Formula; Space group; Case; Theory; Remark; Volume [Å³ per atom]; measured
Pt₃Ag₂Cu₂; C2/m; -; LDA; -; 14.1; -
In3Ga2N5; I-4m2; -; SevenNet-l3i5 (machine-learned potential); -; 14.3; -
Ta3Ti3WIr5; Cmm2; at 10 GPa; r2SCAN; -; 15.0; -
MgCd; R-3m; -; LDA; -; 20.4; MgCd (Pmma): volume = 21.31 Å³/atom (diffraction)
CrTi₃C₂N₂; P3m1; -; HISS+SOC; -; 9.5; -
Sc4RuNi2Zn; R-3m; -; r2SCAN+rVV10; -; 16.3; -
Zr₂PtNiGe₂; R3m; -; r2SCAN; -; 18.2; -
Sc₃Ga; Pm3̄m; -; optPBE-vdW; -; 21.0; -
MoCr₄In; F4̄3m; -; r2SCAN+rVV10; -; 13.3; -
MgLa₂CoCu; P4/mmm; -; r2SCAN; -; 26.0; -
MgScAl₆; P4/mmm; -0.5% biaxial strain in the (001) plane; PET-OMAD-S (machine-learned potential); -; 17.1; -
Ni2In-type SrF2; P63/mmc; at 3 GPa; LDA; -; 12.6; SrF2 (Fm-3m) at ambient pressure: volume = 16.26 Å³/atom (diffraction)
LaO₂; I4₁/amd; -; r2SCAN; -; 20.7; -
Ba2CdBi2; Cmc21; -; PBEsol; -; 38.4; -
CoSe2; C2/m; at 6 GPa; PBEsol; -; 15.7; CoSe2 (Pa-3) at ambient pressure: volume = 16.76 Å³/atom (diffraction)
MgVO₃; Cmcm; +2.4% biaxial strain in the (100) plane; r2SCAN; -; 14.4; unstrained MgVO3 (Cmmm): volume = 13.88 Å³/atom (diffraction)
Te (tellurium); P3₁21; -; PBEsol+D3; doubtful: it relaxed to a cell whose proportions differ from the given one's by over 8%; 30.9; volume = 34.00 Å³/atom (diffraction)
Sc₃Ga₂Al₂N₇; R3m; -; PBEsol; -; 9.8; -
Hf2TeSe; P-6m2; -; SevenNet-l3i5 (machine-learned potential); -; 21.3; -
Zr₄SiN₅; R3̄m; at 6 GPa; PBEsol; -; 10.8; -
C₈H₆O₄S₂W; P1̄; at 3 GPa; HSE06+D3; -; 11.4; C8H6O4S2W (P-1) at ambient pressure: volume = 13.60 Å³/atom (100 K, diffraction)
Zr₃Ni₄Si₃Ge; Imm2; -1% biaxial strain in the (001) plane; MACE-MPA-0 (machine-learned potential); -; 14.5; -
Mo₅Fe₃Ni₂; Cm; at 10 GPa; PBEsol; -; 12.3; -
Hg2SeTe; R3m; -; r2SCAN; -; 32.6; -
Fe₈Si; I4/mmm; no spin; HSE12s; -; 10.4; -
wurtzite gallium arsenide; P6₃mc; -3% biaxial strain in the (11-20) plane; HSE06; -; 21.9; unstrained GaAs (F-43m): volume = 22.59 Å³/atom (diffraction)
HgZn₃STe₃; R3m; -0.75% biaxial strain in the (0001) plane; MS-B86bl; -; 27.9; -
Al₃B₅N₆As₂; Pmm2; -; r2SCAN+D3(BJ); -; 13.0; -
tetragonal lanthanum vanadate; -; +2.25% biaxial strain in the (001) plane; r2SCAN; -; 15.7; unstrained LaVO4 (P21/c): volume = 13.90 Å³/atom (293 K, diffraction)
Sc₃Cu₄; I4/mmm; +1.6% biaxial strain in the (001) plane; PBEsol; -; 16.1; -
ZrPt₂Se₆; C2/m; -; r2SCAN+D3(BJ); -; 22.8; -
Pb₂STe; Cm; -; PBEsol; -; 29.1; -